Computed values

compound  space group  system  method  remark  result  expt.
NbFeNi2  #139  (100) surface, 7.2 Å thick  DFT (PBEsol)  -  average DOS within approximately ±0.2 eV of the Fermi level 0.976 states/eV per atom; spin polarization near the Fermi level -28.52 %; max. atomic spin moment ms 2.794 Bohr magnetons  -
Nb4Cr4CN3  Amm2  Cl substituting for N (site 2 of 2), 1 in 6  DFT (r2SCAN)  -  lattice constant a 3.061 Å; unit-cell parameter b 6.136 Å; lattice parameter c 14.98 Å; average distance from the dopant site to its 6 nearest neighbors 2.390 Å; per-atom volume change ΔV/V0 4.580 %  -
ilmenite NiTiO3  -  point defect Ge_{Ni}, substituted fraction x = 1/8  DFT (PBEsol)  not the ground state  total magnetic moment per cell 12 Bohr magnetons; max. atomic spin moment ms 1.395 Bohr magnetons  -
Fe3Co2PtNi6  Pmm2  neutral Ni-on-Fe antisite (next to 2 Co and 10 Ni), 48-atom cell  DFT (r2SCAN)  -  average DOS within approximately ±0.4 eV of the Fermi level 0.618 states/eV per atom; spin polarization near the Fermi level -54.31 %; total magnetic moment per cell 66.64 Bohr magnetons; max. atomic spin moment ms 3.179 Bohr magnetons  -
IrAl3  #194  point defect Co_{Ir}, 12.5% Co substitution  HISS  -  average DOS within approximately ±0.4 eV of the Fermi level 0.157 states/eV per atom  -
Ca3SiO  #74  point defect C_{Si}, substituted fraction x = 1/6  hybrid DFT (HSE06)  -  theoretical largest eigenvalue gap in the neighborhood of the Fermi level 1.109 eV; theoretical electronic gap between occupied and empty levels 1.109 eV  undoped Ca3SiO (Imma): band gap = 0.87 eV (powder, diffuse reflectance)
BaMgCu2  #194  -  DFT (PBEsol)  -  K0 40 GPa  -
Al3InNPAs2  Pmm2  -  DFT (PBEsol)  -  enthalpy of mixing ΔH_mix from the Pmm2 end members In4NPAs2 and Al4NPAs2 -5.513 meV/atom  -
Ba2CuO3  #71  point defect Bi_{Cu}, 20% Bi substitution  HISS  doubtful: the cells may differ in a second way, such as a distortion that only some of them made, so their differences needn't come from the stated change  average DOS within approximately ±0.4 eV of the Fermi level 0.109 states/eV per atom  -
Ag3Cu  P4/nmm  (101) surface, 8.4 Å film  DFT (r2SCAN)  -  workfunction 4.3 eV  -
ordered InAl0.5Ga0.5O3  #8  -  rev-vdW-DF2  -  ΔHf -2.1 eV/atom  -
BaPdIn  #12  (110) surface, 8.8 Å thick  PET-OMat-S (machine-learned potential)  -  E_surf 0.7 J/m²  -